DFT results

Q: What does LDA give for a substitutional Te atom (Te_Se) in trigonal Se (1/27 substitution) (remark: doubtful: it includes the strain energy of another functional's geometry)?
A: The substitution energy E_sub is 0.04 eV.

Q: What does PBE give for TaIrSi (0 1 0) (space group Pnma) (5.7-Å-thick slab)?
A: The DOS near EF (about ±0.2 eV) is 0.671 states/eV per atom.

Q: What does PBE+D3(BJ) give for VSnS2Se2 (space group Pm)?
A: The magnetic moment per atom is 0.12 μB per atom.

Q: What does PBEsol give for TiVMnFe (space group P4mm)?
A: The mean Fermi velocity ⟨vF⟩ is 3.477 10⁵ m/s.

Q: What does mBJ give for LiP5 (space group Pna21)?
A: The calculated widest gap in the density of states around EF is 1.754 eV and the calculated HOMO-LUMO gap is 1.754 eV.

Task: estimate the r2SCAN+D3(BJ) result for α-cristobalite-like CO₂ (0 0 1) (12.7-Å-thick slab).
Answer: specific surface energy -0.40 J/m^2

Task: estimate the PBE+D3(BJ) result for a two-dimensional structure of NbSSe (space group P-3m1) (3L).
Answer: cleavage energy Ecl 0.56 J/m^2

Q: What does r2SCAN give for YScTaNbO8 (space group P2)?
A: The average distance between Ta and its 6 nearest neighbours is 2.008 angstrom and the average distance between Nb and its 6 nearest neighbours is 2.018 angstrom.

Task: estimate the rev-vdW-DF2 result for a two-dimensional structure of GeBiSbSe₄ (space group R3m) (2L).
Answer: mean nearest-neighbor separation 2.808 angstrom, thickness t measured between outermost atomic centres 23.67 angstrom and mean interlayer spacing ⟨d⟩ 13.15 angstrom

Q: What does LDA give for CaF2-type NiSi₂ (1 1 0) (9.6-Å-thick slab)?
A: The workfunction is 4.97 eV.
In the lab, NiSi2 (Fm-3m) shows a work function of 5.03 eV.

Task: estimate the PBE result for a (010)-oriented film of CsRbAu₂Se₂ (thickness ≈ 11 Å, indices referred to the ordered cell, K substituted for the outermost Rb).
Answer: calculated band-gap energy 1.50 eV

Task: estimate the PBE result for Al₅P₃As₂ (space group R3m).
Answer: calculated minimum vertical band gap 2.120 eV

Task: estimate the MACE-MPA-0 (machine-learned potential) result for InTe (space group P63/mmc).
Answer: V/N 31.6 Å³ per atom
When InTe (Fm-3m) is measured, the volume is 29.22 Å³/atom (diffraction).

Q: What does LDA give for Ir incorporated on the Ru sublattice (Ir_Ru) in TaRu₂Al (space group P4/mmm) (1/16 substitution)?
A: The DOS near EF (about ±0.4 eV) is 0.320 states/eV per atom.

Task: estimate the PBE result for Li₄Cd₂SiGeO₈ (space group C2).
Answer: mixing energy relative to Li₂CdGeO₄ and Li₂CdSiO₄ in the C2221 structure 1.004 meV/atom

Q: What does PBE give for In₂PSb (space group P3m1)?
A: The V/N is 31.3 Å³ per atom.

Task: estimate the r2SCAN+D4 result for wurtzite ZnSe (space group P63mc) (remark: doubtful: it includes the strain energy of another functional's geometry).
Answer: enthalpy of formation -0.84 eV per atom
In the lab, ZnSe (F-43m) shows a formation enthalpy of -163 kJ/mol (298 K).

Task: estimate the HSE06 result for a sheet of Sc4S3Se3.
Answer: IP 7.08 eV

Q: What does PBE give for Hf3WO8 (space group P1) (remark: doubtful: the cell and its end members may not have kept one structure)?
A: The mixing energy relative to HfO₂ and WO₂ in the P21/c structure is 74.96 meV/atom.

Task: estimate the revPBE result for the (111) surface of Mg3Sc (space group Pm-3m) (10.3 Å film).
Answer: DOS near EF (about ±0.2 eV) 0.949 states/eV per atom

Q: What does r2SCAN give for a (001)-oriented film of PtCu₂Al₂ (~13 Å thick ({110} of the parent tetragonal lattice), outermost Cu replaced by Ni)?
A: The DOS near EF (about ±0.2 eV) is 0.299 states/eV per atom.

Q: What does LDA (VWN) give for a two-dimensional structure of PbBrI (space group R3m) (3L)?
A: The calculated minimum vertical band gap is 2.206 eV.

Task: estimate the PBE result for a (110) film of HfZrZn (about 9 Å thick).
Answer: DOS near EF (about ±0.2 eV) 1.043 states/eV per atom

Task: estimate the PBEsol result for Mg₆AsP₃ (space group R-3m).
Answer: hole effective mass (harmonic mean over directions) 0.504 m0, Voigt–Reuss–Hill shear modulus 37.78 GPa, Young's modulus (Voigt–Reuss–Hill average) 93.13 GPa, Γ-point frequency of the computational cell's topmost phonon branch 377.3 1/cm, Poisson's ratio from the Hill-averaged bulk and shear moduli 0.232 and isotropic aggregate VP 6.746 km s⁻¹